tolovkite (IrSbS) (P213): theory against experiment

Lattice constant a. Measurements give 6.025 Å (experimental cell quoted from the ICSD), 6.027 Å (X-ray diffraction) and 6.036 Å (pyrite type, 298 K, ordered). Calculations give 6.073 Å with r2SCAN meta-GGA and 6.035 Å with HSE06 hybrid DFT.

Density. Measurements give 10.45 g/cm³ (pyrite type, 298 K, ordered, X-ray density) and 10.5 g/cm³ (tolovkite, calculated from X-ray cell). Calculations give 10.45 g/cm³ with HSE06 hybrid DFT, 10.12 g/cm³ with DFT (PBE), 10.37 g/cm³ with r2SCAN+rVV10, 10.26 g/cm³ with vdW-DF3-opt2, 10.26 g/cm³ with r2SCAN meta-GGA and 10.37 g/cm³ with r2SCAN+D4.